DFT results

We ran SG4 on Pb₂Ba (space group P3̄m1) and found that its volume is 36.2 Å³/atom.

When plutonium dodecaboride (PuB₁₂) (space group Fm3̄m) is calculated with DFT-HSE06, the volume is 8.0 Å³/atom.

When AuZnTa₆ (space group P4/mmm) is calculated with DFT-r2SCAN, the volume is 17.4 Å³/atom.

When MnLaSiN (space group P4/nmm) (ferromagnetic (110) sheets with alternating magnetization) is calculated with DFT-PBEsol, the volume is 15.2 Å³/atom.

When VZr₃C₂P₂ (space group P3̄m1) is calculated with PET-MAD-S 1.6 (machine-learned potential), the volume is 14.5 Å³/atom.

We ran DFT-PBEsol on Ba₂NaO₆I (space group Fm3̄m) and found that its volume is 14.3 Å³/atom.

When Au2Ag4Sn3 (space group P-1) is calculated with DFT-PBEsol, the volume is 19.7 Å³/atom.

When Al₈Ru₅CoPt₂ (space group I4/mmm) is calculated with DFT-r2SCAN, the volume is 13.3 Å³/atom.

When nickel phosphorus trisulfide (NiPS₃) (space group C2/m) is calculated with rev-vdW-DF2, the volume is 18.1 Å³/atom.

We ran rigid-ion Morse (force field) on Ti₂CaBaO₆ (space group Amm2) (biaxial ε∥ = -3%, (010) plane) (remark: doubtful) and found that its volume is 11.6 Å³/atom.

We ran DFT-PBEsol on RbPH (space group P1) and found that its volume is 27.5 Å³/atom.

When V7Rh (space group I4/mmm) is calculated with DFT-r2SCAN, the volume is 13.2 Å³/atom.

We ran DFT-PBEsol on Ru₂Si (space group P6₃/mmc) and found that its volume is 13.0 Å³/atom.

In the lab, unstrained CsMnBr3 (P63/mmc) shows a volume of 32.76 Å³/atom (diffraction). When cesium manganese bromide (CsMnBr₃) (space group P6₃/mmc) (biaxial ε∥ = +1%, (0001) plane) is calculated with PET-OMat-S (machine-learned potential) (remark: not the ground state), the volume is 35.7 Å³/atom.

When Si₃GeC₄ (space group Amm2) (external pressure of 12 GPa) is calculated with DFT-r2SCAN, the volume is 10.6 Å³/atom.

Experiment gives C10H4Br2N4S4 (P21/c) at ambient pressure a volume of 15.41 Å³/atom (296 K, diffraction). We ran r2SCAN+D4 on C₁₀H₄Br₂N₄S₄ (space group P2₁/c) (external pressure of 1 GPa) and found that its volume is 14.1 Å³/atom.

When ZrHfLa₄O₁₀ (space group Amm2) is calculated with DFT-r2SCAN, the volume is 17.6 Å³/atom.

We ran DFT-PBEsol on AuIrF₆ (space group R3̄) and found that its volume is 14.2 Å³/atom.

Experiment gives Sr2IrO4 (I41/acd) at ambient pressure a volume of 13.89 Å³/atom (diffraction). We ran SOGGA on distrontium iridium tetroxide (Sr₂IrO₄) (space group I4/mmm) (external pressure of 15 GPa) and found that its volume is 12.5 Å³/atom.

We ran DFT-PBEsol on Al₄Nb₂La (space group I4/mmm) and found that its volume is 18.9 Å³/atom.

We ran DFT-PBEsol on Sc₂Yb₂O (space group P4/mmm) (external pressure of 8 GPa) and found that its volume is 18.3 Å³/atom.

We ran optB88-vdW on InSeBr (space group P3m1) and found that its volume is 28.9 Å³/atom.

When SrAlB2O6 (space group R-3) (at 6 GPa) is calculated with DFT (LDA), the volume is 9.8 Å³/atom.

We ran DFT-HSE06 on NpI3 (space group P63/m) (remark: not the ground state) and found that its volume is 38.7 Å³/atom.